DFT results

| formula | space group | case | experiment | functional | remark | result |
|---|---|---|---|---|---|---|
| C15 UIr2 | - | - | - | r²SCAN | - | DOS within ~0.2 eV of EF 1.299 states/eV per atom; spin polarization near the Fermi level 28.56 %; maximum atom-resolved spin moment 2.076 μB |
| Sr4MgS5 | I4/mmm | - | - | GGA-PBEsol | - | electron effective mass 0.43 m0 |
| L12 TiPd3 | - | uniaxially strained by -1.2% along [111] | - | rMS-RPBEl | - | DOS within ~0.2 eV of EF 0.408 states/eV per atom; average band velocity magnitude at EF 2.469 10⁵ m/s; strain energy Es 2.090 meV atom⁻¹; longitudinal stress in uniaxial tension (+) or compression (−) -3.761 GPa |
| Cr4TiSe8 | P-3m1 | - | - | HSE | - | net magnetization 0.89 Bohr magnetons per atom |
| hexagonal close-packed tantalum | - | - | Ta (Im-3m): band gap = 0 eV (a metal, no gap) | r²SCAN | - | calculated VBM–CBM gap 0.00 eV |
| Lu4ZrSn3O14 | R-3m | on the lattice of Lu4Sn3GeO14 | - | GGA-PBEsol | doubtful | hole eff. mass (directional harmonic avg.) 1.134 m0 |
| In4NPAs2 | P-4m2 | - | - | BEEF-vdW | - | arithmetic mean of the Voigt and Reuss shear moduli 27.66 GPa; Young's modulus E in the Hill approximation 71.65 GPa; single-crystal elastic constant C11 102.5 GPa; single-crystal elastic constant C12 29.52 GPa; single-crystal elastic constant C13 45.24 GPa; single-crystal elastic constant C33 80.52 GPa |
| HfZr3P4 | P-6m2 | P-6m2 order with 15% unlike pairs | - | PET-OMat-S (machine-learned potential) | - | ΔHf -1.39 eV atom⁻¹ |
| SrZrO3 | Pnma | - | volume = 13.79 Å³/atom (diffraction) | PET-OMat-S (machine-learned potential) | - | cell volume per atom 14.2 Å^3/atom |
| Sr2MgO2I2 | C2/m | (001)-plane biaxial strain: +1% | - | r²SCAN | - | strain energy Es 1.325 meV atom⁻¹; average in-plane stress (tensile positive) 0.882 GPa |
| LaAlSiO | P63mc | at p = 5 GPa | - | HSE | - | calculated VBM–CBM gap 0.96 eV |
| KNbS2 | P-6m2 | - | - | PET-OMat-S (machine-learned potential) | - | lowest optical-branch frequency at the BZ center (negative for an imaginary mode) 110.1 cm^-1 |
| SnCd4SSe4 | R3m | - | - | r2SCAN+rVV10 | - | density 6.610 g cm⁻³; average nearest-neighbor distance 2.822 Å; a-axis length 4.028 Å; cell parameter along the c axis 49.13 Å; mean Cd-site bond distance (CN = 6) 2.830 Å |
| NbZrAl4 | F-43m | - | - | HSE | - | calculated VBM–CBM gap 0.00 eV |
| YbZnSbF | P4/nmm | on the lattice of EuZnSbF | - | LDA | - | calculated VBM–CBM gap 0.00 eV |
| Rh3ReAs4 | Pm | (001)-plane biaxial strain: -2% | - | GGA-PBEsol | - | cell volume per atom 15.1 Å^3/atom |